Computed values

When K2ScInTe4 (potassium scandium indium telluride) (space group P2/m, No. 10) is calculated with r²SCAN, the net spin moment is 0.00 μ_B/atom.

When AgYTe2O6 (space group P2_1/c, No. 14) (temperature: 300) is calculated with Boltzmann equation in PET-MAD, on a structure that the potential relaxed and DFT didn't, the mean lattice thermal conductivity κ_L at 300 K (BTE, machine learning potential) is 0.88 W/(m·K), the largest eigenvalue of the κ_l tensor at 300 K (MLIP + BTE) is 1.05 W/(m·K), the MLIP-BTE phonon thermal conductivity at 300 K, minimised over all directions is 0.70 W/(m·K), the lattice thermal conductivity anisotropy ratio κ_max/κ_min at 300 K (BTE, machine-learned potential) is 1.51, the directionally averaged lattice thermal conductivity κ_L of the isotopically pure crystal at 300 K from the phonon BTE with an ML potential is 0.88 W/(m·K) and the mode-averaged relative phonon linewidth ⟨Γ/ω⟩ (MLFF + BTE, 300 K) is 7.4 %.

We ran r²SCAN on Li4AuN (lithium gold nitride) (space group Pmma, No. 51) and found that its volumetric mass density is 4.73 g/cm³, its energy relative to competing phases is 73 meV atom⁻¹, its atomisation energy per atom is 2.82 eV atom⁻¹ and its electronic DOS g(E_F) is 0.02 per eV per atom.

We ran r²SCAN+rVV10 on TlMgSiTe3 (space group P-31m, No. 162) and found that its volume per atom is 32.2 Å³/atom.

When Cu2ZnCl4 (space group I-42m) is calculated with r²SCAN+rVV10, the volumetric mass density is 3.80 g/cm³, the energy relative to competing phases is 29 meV atom⁻¹ and the atomisation energy per atom is 3.11 eV atom⁻¹.

When CdCrSe2 (cadmium chromium selenide) (space group I2_12_12_1, No. 24) is calculated with HSE, the calculated band gap E_g is 1.12 eV.

In experiments on ZnP2O6 (amorphous), the density is 2.88 g/cm³ (melt-quenched glass). When α-ZnP2O6 (space group C2/c, No. 15) is calculated with r²SCAN, the volumetric mass density is 3.63 g/cm³, the energy relative to competing phases is -35 meV atom⁻¹ and the atomisation energy per atom is 5.03 eV atom⁻¹.

When RbHgF3 (rubidium mercury fluoride) (space group P2_1, No. 4) is calculated with r²SCAN, the volumetric mass density is 4.53 g/cm³ and the atomisation energy per atom is 2.86 eV atom⁻¹.

We ran r²SCAN on AgZnPO4 (space group P2_1/c, No. 14) and found that its net spin moment is 0.00 μ_B/atom.

When Li2PdH2 (lithium palladium hydride) (space group I4/mmm, No. 139) is calculated with isotropic Eliashberg theory in r²SCAN, the isotropic Eliashberg T_c is 0.0 K.

We ran PBE+D3 on Sb2Br3Cl3 (space group R3) and found that its conduction-band effective mass is 0.83 m_0.

When CuSe (copper selenide) (space group Pmmn, No. 59) is calculated with r²SCAN+rVV10, the middle principal plasma frequency normalised by the highest is 0.51.

We ran r²SCAN+rVV10 on ZnTe (zinc telluride) and found that its orientation-averaged dn/dp is -3.71 10⁻³ per GPa, its maximum stress-optic constant C is 32.36 per TPa, its maximum acousto-optic figure of merit M_2 for longitudinal waves is 11.9 10⁻¹⁵ s³/kg and its highest value of the Brillouin figure n⁷p²/(ρv) is 35.7 10⁻⁹ m² s/kg.

Experiment gives CuGaS0.5Se1.5 (alloy, I-42d) a band gap of 1.87 eV (experimental value quoted from Samanta). When Cu2Ga2Se3S (space group C2, No. 5) is calculated with HSE, the calculated band gap E_g is 1.60 eV.

When wurtzite AlP is calculated with r²SCAN, at 300 K with vibrations, the vibrationally corrected r²SCAN volume at 300 K is 20.69 Å³/atom.

We ran r²SCAN+rVV10 on ScCuAs2 (space group P4/nmm) and found that its volumetric mass density is 6.43 g/cm³, its energy relative to competing phases is -4 meV atom⁻¹, its atomisation energy per atom is 4.43 eV atom⁻¹ and its electronic DOS g(E_F) is 0.20 per eV per atom.

We ran optB86b-vdW on Bi2Po2Te (space group R-3m, No. 166) and found that its volumetric mass density is 8.20 g/cm³.

We ran HSE on Ba2LaN2H (space group P-3m1) and found that its volume per atom is 21.6 Å³/atom.

When NbSe2I2 (space group C2/m, No. 12) is calculated with derived from perturbation theory for the dielectric response (r²SCAN), the n_γ − n_β is 0.085.

When CsCl-type LaTl (space group Pm-3m, No. 221) is calculated with isotropic Eliashberg theory in PBEsol, the isotropic Eliashberg T_c is 0.4 K.

When intermetallic PdAl2 (space group Fm-3m, No. 225) (wavelength: 633, thickness: 10) is calculated with GGA-PBE, the smallest eigenvalue of the plasma frequency tensor is 8.27 eV, the energy width ΔE of the transparent range above the lowest plasmon resonance is 0.00 eV, the optical reflectance for 633 nm light is 89 %, the quasi-static Q_LSPR (−ε_1/ε_2) at 633 nm is 4.23, the CIE 1976 lightness (L*) is 87 and the CIE a* is 6.

When intermetallic RuPdBe2 (space group Fm-3m, No. 225) is calculated with r²SCAN, the volume per atom is 10.9 Å³/atom.

We ran a learned potential, which relaxed it where DFT didn't on Lu3Ir2O2 (lutetium iridium oxide) (space group I4/mmm, No. 139) and found that its equilibrium volume predicted by a machine-learned interatomic potential is 16.78 Å³/atom, its formation energy ΔE_f predicted by a machine-learned interatomic potential (MLIP) for its own relaxed structure is -1.944 eV atom⁻¹ and its ML-potential energy above competing phases at the potential's own optimised structure is 449 meV atom⁻¹.

We ran r²SCAN on ScTiBe2Ge2 (scandium titanium beryllium germanide) (space group P6_3/mmc, No. 194) and found that its volume per atom is 14.4 Å³/atom.